- BaGaGeH (space group No. 156): r²SCAN V/N 21.3 Å³/atom
- rutile germanium oxide, +1% biaxial strain in the (001) plane: r²SCAN V/N 9.5 Å³/atom [experimental value: unstrained GeO2 (P42/mnm): volume = 9.26 Å³/atom (diffraction)]